Simulation summary

Within r2SCAN, AsCa2O6Sc (No. 12) is found to have an enthalpy of formation of -2.87 eV per atom.

Within r2SCAN, cadmium aluminum sulfide (No. 121) is found to have an enthalpy of formation of -1.14 eV per atom.

H6LiPdSr2 (No. 123) was studied in r2SCAN, where its enthalpy of formation equals -0.56 eV per atom.

CaO6SrTe2 (No. 14) was studied in r2SCAN, where its enthalpy of formation equals -2.09 eV per atom.

Within r2SCAN, N3NaZn4 (No. 166) is found to have an enthalpy of formation of -0.07 eV per atom.

calcium pyroniobate (No. 4) was studied in r2SCAN, where its enthalpy of formation equals -3.20 eV per atom. Measurements on Ca2Nb2O7 (P21) find a formation enthalpy of -3346 kJ/mol, or -3.153 eV/atom (298.15 K).

Within r2SCAN, Ac3O6Sc (No. 146) is found to have an enthalpy of formation of -3.58 eV per atom.

Within PBEsol, Bi2KSc3Te2 (No. 166) is found to have an enthalpy of formation of -0.98 eV per atom.

Within r2SCAN, CaIn4Mg (No. 123) is found to have an enthalpy of formation of -0.32 eV per atom.

Within r2SCAN+rVV10, HfMgS4Tl2 (No. 121) is found to have an enthalpy of formation of -1.17 eV per atom.

LiMnNaSe2 (No. 156) was studied in r2SCAN, where its enthalpy of formation equals -1.23 eV per atom.

Within optB86b-vdW, YScTe3 (R3m) is found to have an enthalpy of formation of -1.29 eV per atom.

BrH3I2Sr3 (No. 25) was studied in r2SCAN+rVV10, where its enthalpy of formation equals -1.46 eV per atom.

OsP3 (P-1) was studied in r2SCAN, where its enthalpy of formation equals -0.36 eV per atom.

Within r2SCAN, Al3B6V8 (No. 65) is found to have an enthalpy of formation of -0.68 eV per atom.

As2Pd2Sr (No. 123) was studied in r2SCAN+rVV10, where its enthalpy of formation equals -0.83 eV per atom.